Computed values

* Al₅AsBi₂Se₃ [#25]: PBEsol+D3(BJ) mixing enthalpy with respect to Pmm2 Al₅As₃Se₃ and Pmm2 Al₅Bi₃Se₃ 18.23 meV atom⁻¹
* GaIn₃Sb₄Se₄ [#8]: rVV10 effective mass of electrons 0.38 mₑ
* tungsten monoboride [#11]: MS0 volume 10.2 Å^3/atom; vs observed: WB (I41/amd): volume = 10.27 Å³/atom (diffraction)
* NiCu [Pm-3m]: r²SCAN+SOC density of states N(E) averaged over approximately EF ± 0.2 eV 1.387 states/eV per atom, largest on-site spin moment 0.206 μB, maximum absolute site-resolved orbital moment m_orb 0.030 μB